With DFT (r2SCAN), we obtain for IrFeO3 in P6_3/mmc, No. 194 a V/N of 11 Å³ per atom. Calculations on BeGaAsTe in R3m with hybrid DFT (HSE06) yield a net magnetic moment μ of 0.0 Bohr magnetons per atom. Calculations on CrFeO3 in C2/m, No. 12 with hybrid DFT (HSE06) yield a V/N of 11 Å³ per atom. Calculations on kamiokite (Mo3Fe2O8) with r2SCAN+U yield a ρ of 5.98 g/cm^3 and a signed distance to the hull of all other phases (positive above) of 94 meV per atom. In the lab, Mo3Fe2O8 (P63mc) shows a density of 6.02 g/cm³ (kamiokite, X-ray density from cell). With DFT (r2SCAN), we obtain for the (2-1-11) surface of MnCr2VTe6 in P-31m a surface energy per unit area of 0.5 J/m². Calculations on Cu3Au-type Pt3Mn with DFT (r2SCAN) yield a V/N of 15 Å³ per atom. Measurements on Pt3Mn (Pm-3m) find a volume of 14.83 Å³/atom (diffraction). Calculations on SnAl2ZnO6 in C2/m, No. 12 with r2SCAN+rVV10 yield a formation enthalpy of -2.6 eV/atom. With DFT (r2SCAN), we obtain for Nb3C in Pnma a ρ of 8.28 g/cm^3, a signed distance to the hull of all other phases (positive above) of 258 meV per atom, a cohesion energy of 6.91 eV/atom and a DOS(EF) of 0.61 per eV per atom. With DFT (r2SCAN), we obtain for ScS2 in Pnma, No. 62 a ρ of 2.76 g/cm^3, a signed distance to the hull of all other phases (positive above) of 164 meV per atom and a cohesion energy of 4.96 eV/atom. With r2SCAN+U, we obtain for Mn3AgF8 in P-1, No. 2 a V/N of 12 Å³ per atom. Calculations on Co3F10 in P1, No. 1 with r2SCAN+U yield a ρ of 3.90 g/cm^3, a signed distance to the hull of all other phases (positive above) of 43 meV per atom and a DOS(EF) of 0.14 per eV per atom. Calculations on NaCrTiO4 in Pnma with r2SCAN+U yield an energy lowering from the most stable collinear to a spiral spin structure of 0.5 meV per magnetic atom, a spin rotation per unit length along the spiral propagation direction of 318 ° per nm, a modulation period of the spiral spin structure of 11 Å and a canting angle from collinear alignment of the spin spiral's closest spins that rotate relative to each other of 86 degrees. With DFT (r2SCAN), we obtain for Ba2CaRuSb3 in P1 a V/N of 33 Å³ per atom. Calculations on ZnBa2Se3 in P4/nmm, No. 129 (NSP calculation) with DFT (r2SCAN) yield a formation enthalpy of -1.8 eV/atom. With DFT (r2SCAN), we obtain for the (10-12) surface of NaCrTe2 in P63/mmc a surface energy per unit area of 0.4 J/m². Calculations on manganese tetrafluoroborate (Mn(BF4)2) in Pnma, No. 62 with a test of r2SCAN+U's magnetic order (no splitting calculated) yield an average altermagnetic splitting ⟨ΔE⟩ from HSE06 of 0.000 eV. Calculations on Sc22Zn17O24 in P-3, No. 147 (NSP calculation) with DFT (r2SCAN) yield a formation enthalpy of -2.5 eV/atom. Calculations on MgAl4V3O4(BO3)4 in Pm with r2SCAN+U yield a V/N of 9 Å³ per atom. Calculations on nickel monosilicide (NiSi) in P6/mmm, No. 191 with DFT (r2SCAN) yield a ρ of 5.71 g/cm^3, a cohesion energy of 4.99 eV/atom and a DOS(EF) of 0.424 per eV per atom. In experiments on NiSi (orthorhombic, Pnma), the density is 5.97 g/cm³ (calculated from X-ray lattice constants). Calculations on palmierite-type strontium orthovanadate with G₀W₀@r2SCAN yield a computed direct–fundamental quasiparticle gap difference (G₀W₀, electron–hole interaction neglected) of 0.18 eV. With DFT (r2SCAN), we obtain for baddeleyite-type lutetium oxide fluoride a computed band gap Eg of 5.2 eV. With DFT (r2SCAN), we obtain for MnLaSi in P4/nmm, No. 129 a formation enthalpy of -0.6 eV/atom. With r2SCAN+U, we obtain for CoPd2ZrO6 in P-1 a ρ of 6.69 g/cm^3 and a signed distance to the hull of all other phases (positive above) of 46 meV per atom. With r2SCAN+rVV10, we obtain for VMg3N2Se2 in P2_1, No. 4 a formation enthalpy of -1.2 eV/atom.